First-principles data

MnNi<sub>2</sub> (C2/m) ([010] axis strained uniaxially by +1.5%) was studied in DFT (PBEsol), where its volume equals 10.8 Å³ per atom. Within MACE-MPA-0 (machine-learned potential), hexagonal FeGe is found to have a volume of 14.2 Å³ per atom. Experiment gives FeGe (P213) a volume of 12.89 Å³/atom (diffraction). Ba<sub>4</sub>SnGeBi<sub>4</sub> (Cm) was studied in DFT (PBEsol), where its volume equals 36.9 Å³ per atom. Within HSE06+D3, C<sub>22</sub>H<sub>14</sub> (P-1) (pressure: 2 GPa) is found to have a volume of 8.3 Å³ per atom. Experimentally, C22H14 (P-1) at ambient pressure has a volume of 9.68 Å³/atom (293 K, diffraction). WMo<sub>2</sub>Se<sub>2</sub>Te<sub>4</sub> (P3m1) was studied in r²SCAN+rVV10, where its volume equals 24.7 Å³ per atom. Al3B5P5As3 (P3m1) was studied in mBEEF, where its volume equals 15.4 Å³ per atom. Ni2HfGe2 (I4/mmm) was studied in DFT (PBEsol), where its volume equals 14.3 Å³ per atom. beta-PbO was studied in rev-vdW-DF2, where its volume equals 19.7 Å³ per atom. In experiments on PbO (Pbcm), the volume is 19.22 Å³/atom (diffraction). Within DFT (r2SCAN), NaAlSiO<sub>4</sub> (I-4) (I-4 configuration, 100% heteroatomic pairs) is found to have a volume of 13.3 Å³ per atom. As measured, NaAlSiO4 (P32) has a volume of 13.44 Å³/atom (300 K, diffraction). FeCo<sub>4</sub>Al<sub>5</sub> (P4/mmm) was studied in DFT (PBEsol), where its volume equals 11.3 Å³ per atom. Within rVV10, C<sub>46</sub>H<sub>54</sub>Si<sub>2</sub> (P-1) is found to have a volume of 9.2 Å³ per atom. Measurements on C46H54Si2 (P-1) find a volume of 9.48 Å³/atom (123 K, diffraction). C4Cl4S3 (P-1) (at 3 GPa) was studied in HSE06+D3, where its volume equals 18.2 Å³ per atom. In experiments on C4Cl4S3 (P-1) at ambient pressure, the volume is 21.18 Å³/atom (180 K, diffraction). VMoSiC<sub>3</sub> (P3m1) was studied in DFT (r2SCAN), where its volume equals 11.5 Å³ per atom. Pb<sub>2</sub>C (Fm-3m) was studied in hybrid DFT (HSE06), where its volume equals 23.2 Å³ per atom. Within PET-OMat-S (machine-learned potential), AuAsSe (P2<sub>1</sub>/m) (pressure: 3 GPa) is found to have a volume of 20.3 Å³ per atom. Ru<sub>9</sub>Ni (P-6m2) was studied in GFN1-xTB (tight binding), where its volume equals 14.0 Å³ per atom. Within rVV10, C<sub>7</sub>H<sub>11</sub>NO<sub>5</sub> (P-1) ([010] axis strained uniaxially by -1%) is found to have a volume of 8.7 Å³ per atom. In the lab, unstrained C7H11NO5 (P-1) shows a volume of 9.05 Å³/atom (295 K, diffraction). Within hybrid DFT (HSE06), TaNbWMo (F-43m) ([001] axis strained uniaxially by +2.25%) is found to have a volume of 16.7 Å³ per atom. Fe<sub>2</sub>P<sub>2</sub>O<sub>7</sub> (C2/m) ([010] axis strained uniaxially by +1%) was studied in DFT (PBEsol), where its volume equals 10.9 Å³ per atom. Measurements on unstrained Fe2P2O7 (P21/c) find a volume of 11.11 Å³/atom (298 K, diffraction). V5Te4 (I4/m) (at 1.5 GPa) was studied in DFT (r2SCAN) (remark: doubtful), where its volume equals 22.4 Å³ per atom. Within hybrid DFT (HSE06), SrCaMgPAs (Cmc2<sub>1</sub>) ((100) plane strained biaxially by +2.4%) is found to have a volume of 26.9 Å³ per atom. Within SG4, Hg<sub>2</sub>SiTe<sub>4</sub> (I-42m) is found to have a volume of 32.9 Å³ per atom. Within SevenNet-l3i5 (machine-learned potential), Ba<sub>3</sub>Hf<sub>2</sub>O<sub>7</sub> (I4/mmm) is found to have a volume of 16.2 Å³ per atom. Ba<sub>2</sub>SnTe<sub>3</sub> (P-3m1) was studied in PET-OMat-S (machine-learned potential), where its volume equals 40.7 Å³ per atom. NaCa<sub>2</sub>BiO<sub>5</sub> (Immm) was studied in DFT (PBEsol), where its volume equals 15.1 Å³ per atom. PdNiSn<sub>2</sub> (P4mm) ((001) plane strained biaxially by +3%) was studied in PET-OMat-S (machine-learned potential), where its volume equals 19.1 Å³ per atom. Within r²SCAN+rVV10, W<sub>2</sub>Au (C2/m) is found to have a volume of 16.2 Å³ per atom. CaPdAl<sub>2</sub>Ge (I4mm) was studied in SevenNet-0 (machine-learned potential), where its volume equals 19.5 Å³ per atom. Within DFT (LDA), Sc2MnNi (P4/mmm) (remark: doubtful) is found to have a volume of 14.6 Å³ per atom. LiZrCoSi (F-43m) was studied in MACE-MPA-0+D3(BJ) (machine-learned potential), where its volume equals 12.7 Å³ per atom. C6H4ClNO (P21) was studied in PET-MAD-S 1.6+D3(BJ) (machine-learned potential), where its volume equals 11.5 Å³ per atom. Within PET-OMat-S (machine-learned potential), InGaZnO4 (R3m) (+1.5% biaxial strain in the (11-20) plane) is found to have a volume of 12.4 Å³ per atom.